{"formula": "tantalum tungsten nitride (TaWN2)", "sg": "Pmm2", "case": "+0.5% biaxial strain in the (010) plane", "xc": "DFT (PBEsol)", "remark": "without LO-TO splitting", "maximum zone-center phonon frequency (no LO-TO splitting) [cm^-1]": 594}
{"formula": "LaSO", "sg": "Cmce", "case": "+1.5% uniaxial strain along [100]", "xc": "r2SCAN meta-GGA", "mean atomic volume [A^3/atom]": 19.7, "lab value": "unstrained LaSO (Cmce): volume 19.43 Å³/atom (diffraction)"}
{"formula": "InMnF3", "sg": "R3m", "xc": "LAK", "theoretical Eg [eV]": 2.36}
{"formula": "Ti3Nb2CN4", "sg": "R3m", "case": "+2% uniaxial strain along [0001]", "xc": "DFT (PBEsol)", "cell length a [Å]": 3.000, "c-axis lattice parameter [Å]": 38.45, "mass density [g/cm^3]": 6.607, "mean nearest-neighbour (NN) spacing [Å]": 2.142, "min. N–1NN distance [Å]": 2.097, "distance from N to its farthest first-shell neighbor [Å]": 2.205}
{"formula": "GeSnO4", "sg": "P-4m2", "xc": "DFT (PBE)", "mean atomic volume [A^3/atom]": 11.4}
{"formula": "TaTi2C2Si", "sg": "P3m1", "xc": "DFT (PBEsol)", "cell length a [Å]": 3.075, "c-axis lattice parameter [Å]": 17.66, "mass density [g/cm^3]": 7.548, "mean nearest-neighbour (NN) spacing [Å]": 2.213}
{"formula": "Cs6OBr4", "sg": "R-3c", "xc": "DFT-LDA", "mean atomic volume [A^3/atom]": 38.2}
{"formula": "Ca2Au2Pb", "sg": "P4/mbm", "case": "+2% uniaxial strain along [110]", "xc": "r2SCAN meta-GGA", "mean atomic volume [A^3/atom]": 25.2, "lab value": "unstrained Ca2Au2Pb (P4/mbm): volume 24.72 Å³/atom (293 K, diffraction)"}